Calculated properties

1. monoclinic As1 Nb1 P1 Ta1 in Pc, no. 7: DFT (PBEsol) (remark: doubtful: it includes the strain energy of another functional's geometry) formation enthalpy -0.9 eV per atom
2. monoclinic Cr2 S4 Ti1 in C2/m, no. 12: DFT (PBEsol) formation enthalpy -1.0 eV per atom
3. In3PAs2 in Imm2: DFT (PBEsol) (remark: doubtful: it includes the strain energy of another functional's geometry) formation enthalpy -0.2 eV per atom
4. monoclinic Mo2 Si10 W3 in C2/m, no. 12: PET-MAD-S 1.6 (machine-learned potential) formation enthalpy -0.4 eV per atom
5. orthorhombic C1 Hf3 N2 in Immm, no. 71: revPBE (remark: doubtful: it includes the strain energy of another functional's geometry) formation enthalpy -1.4 eV per atom
6. triclinic Be2 Cd3 Te6 Zn1 in P1, no. 1: DFT (PBEsol) formation enthalpy -0.3 eV per atom
7. trigonal Mg1 O2 Zn1 in P3m1, no. 156: SevenNet-0 (machine-learned potential) formation enthalpy -2.1 eV per atom
8. Y2SiGeO7 in Cm: DFT-LDA (remark: doubtful: it includes the strain energy of another functional's geometry) formation enthalpy -3.3 eV per atom
9. rhombohedral Ga1 In1 S2 in R3m, no. 160: DFT-LDA formation enthalpy -0.7 eV per atom
10. monoclinic Hf2 S4 Se4 Sn1 Ti1 in Cm, no. 8: PBE+D3(BJ) formation enthalpy -1.1 eV per atom
11. CoB in Pnma: DFT (PBEsol) formation enthalpy -0.5 eV per atom
12. tetragonal Ca3 H2 I4 in I4/mmm, no. 139: MACE-MPA-0+D3(BJ) (machine-learned potential) formation enthalpy -1.3 eV per atom
13. monoclinic Al1 Ga2 N3 in Pm, no. 6: PET-OMat-S (machine-learned potential) formation enthalpy -0.8 eV per atom
14. FeNi2C in Cc: DFT (PBE) (remark: doubtful: it includes the strain energy of another functional's geometry) formation enthalpy 0.1 eV per atom
15. monoclinic Ge2 N4 Si1 in Cc, no. 9: SevenNet-0 (machine-learned potential) formation enthalpy -0.4 eV per atom
16. rhombohedral S3 Sb2 in R$\bar{3}$m, no. 166, free-standing 2D crystal, 1L nanosheet: SevenNet-l3i5+D3(BJ) (machine-learned potential) formation enthalpy -0.3 eV per atom
17. orthorhombic Fe2 H2 Ti1 Zr1 in Amm2, no. 38: MACE-MPA-0 (machine-learned potential) formation enthalpy -0.2 eV per atom
18. orthorhombic Al4 As1 N2 P1 in Amm2, no. 38: DFT (PBEsol) formation enthalpy -0.7 eV per atom
19. orthorhombic Hf1 O4 Ti1 in Pmmm, no. 47: LAK formation enthalpy -3.6 eV per atom [experiment: Hf1 O4 Ti1 (orthorhombic alpha-PbO2 type, disordered, Pbcn): formation enthalpy = -2034 kJ/mol (powder, 298 K, oxide-melt solution calorimetry with tabulated oxide enthalpies)]
20. monoclinic Al2 Cd2 Mg3 in Cm, no. 8: optB86b-vdW (remark: doubtful: it includes the strain energy of another functional's geometry) formation enthalpy 0.0 eV per atom
21. monoclinic Al2 Ga3 In3 N8 in Cm, no. 8: r2SCAN+rVV10 (remark: doubtful: it includes the strain energy of another functional's geometry) formation enthalpy -0.6 eV per atom
22. Na3AgF4 in Pm-3m: PBE+D3(BJ) (remark: doubtful: it includes the strain energy of another functional's geometry) formation enthalpy -2.3 eV per atom
23. monoclinic Al1 Ga3 In2 P6 in Cm, no. 8: DFT (PBEsol) formation enthalpy -0.3 eV per atom
24. monoclinic Mo1 Nb1 O8 V1 in Cm, no. 8: rSCAN (remark: doubtful: it includes the strain energy of another functional's geometry) formation enthalpy -2.4 eV per atom
25. monoclinic Bi1 Sb1 Se1 Te2 in Pm, no. 6: PET-OMat-S+D3(BJ) (machine-learned potential) formation enthalpy -0.2 eV per atom
26. Hf2Ti2AlN3 in P63/mmc: SevenNet-l3i5 (machine-learned potential) formation enthalpy -1.5 eV per atom
27. Sb4S3Se3 in P21/m: r2SCAN+D3(BJ) formation enthalpy -0.3 eV per atom
28. rhombohedral Al1 In3 N1 Sb3 in R3m, no. 160: DFT (PBEsol) formation enthalpy 0.0 eV per atom
29. monoclinic S3 Se1 Ti2 in Cm, no. 8, free-standing 2D crystal, 1L nanosheet: r2SCAN meta-GGA (remark: doubtful: it includes the strain energy of another functional's geometry) formation enthalpy -1.3 eV per atom
30. rhombohedral Al1 As1 Ga1 Sb1 in R3m, no. 160: r2SCAN meta-GGA (remark: doubtful: it includes the strain energy of another functional's geometry) formation enthalpy -0.4 eV per atom
31. B2 NiAl: RPBE (remark: doubtful: it includes the strain energy of another functional's geometry) formation enthalpy -0.6 eV per atom [experiment: formation enthalpy = -118.5 kJ/mol (β)]
32. orthorhombic Mo1 Re1 S8 Ti1 W1 in Pmm2, no. 25: DFT (PBE) (remark: doubtful: it includes the strain energy of another functional's geometry) formation enthalpy -0.9 eV per atom